Computed values

According to r²SCAN, NbS (space group No. 187) has a density of states N(E) averaged over approximately E_F ± 0.2 eV of 0.599 states/eV per atom and a mean magnitude of the group velocity on the Fermi surface of 5.776 10⁵ m/s.
As measured, O3Re (Pm-3m) has a volume of 13.02 Å³/atom (diffraction). According to PBE, O3Re (space group No. 182) has an atomic volume of 11.5 Å³/atom.
At the WC level, a two-dimensional (2D) nanosheet of ClNZr (+2.4% biaxial strain in its plane) shows a lowest Γ-point phonon frequency excluding acoustic modes (imaginary reported as negative) of 70.30 1/cm.
According to r²SCAN, MoNaO15V5 (space group No. 8) has a magnetic moment of 0.09 μ_B/atom.
According to PBEsol, Au4BiIn (space group No. 146) (-3% biaxial strain in the (0001) plane) (remark: doubtful) has an E_strain of 17.63 meV per atom.
According to LDA, Zr3CN2 (space group Immm) has a density of states N(E) averaged over approximately E_F ± 0.2 eV of 0.286 states/eV per atom.
At the LDA level, Co2Mo (space group No. 227) (+0.75% uniaxial strain along [001]) (remark: doubtful) shows an E_strain of 0.626 meV per atom and a uniaxial stress (+ tensile, − compressive) of 2.432 GPa.
According to PET-OMat-S (machine-learned potential), ordered InAs0.5Sb0.5 (space group No. 115) has a Hill shear modulus of 21.00 GPa, an E_VRH of 54.33 GPa, a stiffness matrix element C11 of 77.14 GPa, a stiffness matrix element C12 of 21.05 GPa, a stiffness matrix element C13 of 34.46 GPa and a stiffness matrix element C33 of 60.87 GPa.
At the PET-OMat-S (machine-learned potential) level, InSe (space group I4/mcm) shows an atomic volume of 28.9 Å³/atom.
According to MACE-MPA-0 (machine-learned potential), Co3GeSi2Ti3 (space group No. 174) has a bulk modulus B_0 of 186 GPa.
According to r²SCAN, NaMgCoF6 (space group C2) has a largest on-site spin moment of 3.240 Bohr magnetons.
According to MACE-MPA-0 (machine-learned potential), MgZnO2 (space group I-42d) (+0.5% biaxial strain in the (100) plane) has an atomic volume of 12.3 Å³/atom.
At the MACE-MPA-0+D3(BJ) (machine-learned potential) level, Al3Ga3NP5 (space group No. 8) shows an atomic volume of 18.5 Å³/atom.
According to LDA, YScN2 (space group Cm) has an E_form of -2.16 eV atom⁻¹.
At the MACE-MPA-0 (machine-learned potential) level, InCuSc2O4 (space group P-6m2) (on the lattice of InCuGa2O4) shows a stiffness matrix element C44 of 34.19 GPa and an isotropic Poisson ratio (VRH) of 0.352.
According to PBE, HfO8Ti2V (space group No. 35) (remark: doubtful) has a density of states N(E) averaged over approximately E_F ± 0.4 eV of 0.249 states/eV per atom and a near-E_F spin polarization of 91.60 %.